[PBE+D3(BJ)] Sn₃SSe₅ in Cm, 2D form, 1L: hole mass (harmonic mean over directions) = 0.410 m_e
[r2SCANh] NaLiNb₂O₆ in R3: calculated band gap = 5.28 eV
[r2SCAN+D3(BJ)] Sn₂Ge₂Te₅Se₃, 2D form (remark: doubtful: it includes the strain energy of another functional's geometry): energy of mixing from SnGeSe4 and SnGeTe4 as such sheets = 33.74 meV/atom
[LDA] Ag2O in Cmme, under +1.6% of biaxial strain in the (110) plane: calculated gap between filled and empty levels = 0.060 eV
[PBE] TiO₂(B) in C2/m, (110) surface plane, 3.6 Å slab: electron affinity = 4.31 eV; vs experiment: TiO2 (phase not stated): electron affinity = 4.8 eV (single crystal, (110) face, derived from measured work function minus bulk Fermi level depth, UPS and conductivity)
[LDA] CuInS2 in P63/mmc, (11-20) surface, 7.9 Å film (remark: doubtful: it includes the strain energy of another functional's geometry): surface energy = 0.60 J/m2
[r2SCAN+rVV10] InAl₄P₃As₂(11-20) surface in R3m, 8.0 Å slab: ionization energy = 5.78 eV
[PET-MAD-S 1.6 (machine-learned potential)] PtSeTe in P3m1, neutral antisite Pt on the Te sublattice, 27-site supercell, all Δμ = 0 relative to the elemental phases (remark: doubtful: it includes the strain energy of another functional's geometry): formation energy = 0.92 eV
[LDA] InGa₂As₃ in Cm (remark: doubtful: it includes the strain energy of another functional's geometry): formation energy = -0.26 eV/atom
[MACE-MPA-0 (machine-learned potential)] CoAl in R-3m, Ga-for-Co substitution, 1 out of 16: substitution energy = 0.34 eV
[MACE-MPA-0 (machine-learned potential)] La₂GaAlO₆(11-20) surface in R-3, 8.1 Å slab: surface energy = 1.02 J/m2
[rev-vdW-DF2] tetragonal SrTiO3 in I4/mcm: volume = 12.1 Å³/atom; vs experiment: volume = 11.84 Å³/atom (diffraction)
[SevenNet-0 (machine-learned potential)] Ti₉WGe₆ in Amm2, Al-for-Ge substitution (site 2 of 4), 1 out of 12: substitution energy = 0.98 eV
[PBE] PdCuSiGe3 in R3m: formation energy = -0.02 eV/atom
[PET-MAD-S 1.6 (machine-learned potential)] CdPbSTe in R3m, Bi-for-Pb substitution, 1 out of 7: substitution energy = 0.68 eV
[PBEsol] Ba₂SrPbTi₄O₁₂ in Cm (remark: doubtful): hole mass (harmonic mean over directions) = 1.554 m_e